Formula & Space group & Case & Functional & Remark & Result & lab value \\
\hline
rhombohedral Al3Ga2In2N7 & R3m & - & r2SCAN & - & CBM effective mass 0.20 m_0 & - \\
orthorhombic Hg3SeTe2 & Pmm2 & - & r2SCAN & - & atomic volume 33 Å^3/atom & - \\
monoclinic ZnTiF6 (zinc fluorotitanate) & C2/m & - & LDA & - & formation energy -3.2 eV atom⁻¹ & - \\
orthorhombic AuO2Rb & Cmcm & - & r2SCAN & - & mass density 6.029 g/cm3; mean nearest-neighbour (NN) spacing 2.213 Å; a-axis length 4.655 Å; b-axis length 12.30 Å; c 6.048 Å; mean bond length between the Rb site and its 6 nearest neighbours 2.928 Å & density 6.2 g/cm³ (KCuO2 type, X-ray diffraction), a = 4.56, b = 12.3, c = 5.96 Å (on the paper's own axes) \\
TaRu5 & Cmmm & on the lattice of TaNi5 & HSE06 & - & calculated band gap 0.0 eV & - \\
monoclinic CdI4Nb & C2/m & - & rev-vdW-DF2 & - & calculated band gap 0.0 eV & - \\
tetragonal MgSe5Zn4 & I-4m2 & (001)-plane biaxial strain: -3% & PBEsol & without LO-TO splitting & ω_max(Γ) 350 cm^-1 & - \\
tetragonal Al4As3P & P-4m2 & (001)-plane biaxial strain: +1% & PBEsol+D3(BJ) & - & elastic strain energy 1.469 meV/atom; mean in-plane stress σ∥ (positive = tensile) 1.088 GPa & - \\
Zn2PBr & I-42d & - & PBEsol & doubtful & reciprocal of the direction-averaged inverse hole effective mass 0.685 m_0 & - \\
tetragonal AgGaHg2Se4 & I-42m & - & optB88-vdW & doubtful: it includes the strain energy of another functional's geometry & formation energy -0.3 eV atom⁻¹ & - \\
tetragonal Nb2W & I4/mmm & - & PET-OMAD-S (machine-learned potential) & - & incompressibility 185 GPa & - \\
rhombohedral Ca3Nb2O8 & R-3m & - & r²SCAN+rVV10 & - & calculated band gap 4.8 eV & - \\
orthorhombic AlZr5 & Cmmm & - & HSE06 & - & atomic volume 22 Å^3/atom & - \\
orthorhombic As4Ga5Sb & Imm2 & - & MN15 & - & calculated band gap 2.2 eV & - \\
hexagonal HfZr2 & P-6m2 & - & PBEsol & - & in-plane ρ0 × λ (⊥ c) 11.45 10⁻¹⁶ Ω m²; ρλ along the c-axis 13.47 10⁻¹⁶ Ω m² & - \\
rhombohedral BaCuGe2 & R-3m & lattice parameters set to BaPdGe2 values & r2SCAN & - & mean nearest-neighbour (NN) spacing 2.782 Å; mean bond length between the Cu site and its 6 nearest neighbours 2.596 Å & - \\
tetragonal AsBe2PSr & I4mm & - & SevenNet-0 (machine-learned potential) & - & lowest zone-center optical phonon frequency (negative if imaginary) 70.27 cm^-1 & - \\
AlYPd2 & P4/mmm & - & HSEsol & - & lowest zone-center optical phonon frequency (negative if imaginary) 91.18 cm^-1 & - \\
orthorhombic Hg2Mg2S3Se & Pmm2 & lattice parameters set to Cd2Mg2S3Se values & HSE06 & - & mean nearest-neighbour (NN) spacing 2.493 Å; mean bond length between the Hg site and its 4 nearest neighbours 2.580 Å & - \\
orthorhombic Ta2V3 & Fmmm & - & HSE12s & - & calculated band gap 0.0 eV & - \\
Hg2Zn4S3Se3 & P3m1 & -2% uniaxial strain along [0001] & HSE06 & - & atomic volume 23 Å^3/atom & - \\
Ca4PAsO & I4mm & - & mBEEF & doubtful: the result may have an error that comes from the set-up or the analysis & reciprocal of the direction-averaged inverse hole effective mass 0.472 m_0 & - \\
monoclinic Ge3MoSiW & Cm & +1% strain along [100], no Poisson relaxation & BEEF-vdW & - & calculated band gap 0.0 eV & - \\
rhombohedral Cu3S3TeV & R3m & - & LDA+U & - & incompressibility 47 GPa & - \\
tetragonal CdCu2SnTe4 & I-42m & - & r²SCANh & - & calculated band gap 0.7 eV & - \\
hexagonal PtSbSr & P-6m2 & - & PBEsol & - & electronic mean free path ℓ at 300 K 5.703 nm & - \\
tetragonal Al2CdGaZn & I4mm & - & PBEsol & - & ρλ along the c-axis 26.17 10⁻¹⁶ Ω m² & - \\
rhombohedral AsCa2Ir3 & R-3m & - & HSE06 & - & calculated band gap 0.0 eV & - \\
orthorhombic RhW & Pmma & - & optB86b-vdW & - & formation energy -0.2 eV atom⁻¹ & - \\
monoclinic Ag4STe3Zr & Cm & lattice parameters set to Ag4TiTe3S values & PBEsol & - & calculated lowest direct band-gap energy E_dir 1.477 eV & - \\
monoclinic TiTe3 (titanium tritelluride) & P21/m & - & rVV10 & - & N(E) within ~0.4 eV of EF 0.416 states/eV per atom; largest normal-mode wavenumber at the simulation cell's Brillouin-zone center 237.1 cm^-1 & - \\
rhombohedral AuBi2O6Ru & R3 & - & HSE06 & doubtful & formation energy -0.7 eV atom⁻¹ & - \\